C5H10N2S2 (C2/c): calculated and measured properties

Volume
- calculated, rVV10: 8.915 Å³/atom
- calculated, r²SCAN+D4: 8.91 Å³/atom
- calculated, HSE06+D3: 9.111 Å³/atom
- calculated, r²SCAN+D3(BJ): 8.834 Å³/atom
- experiment: 9.10 Å³/atom (120 K, diffraction)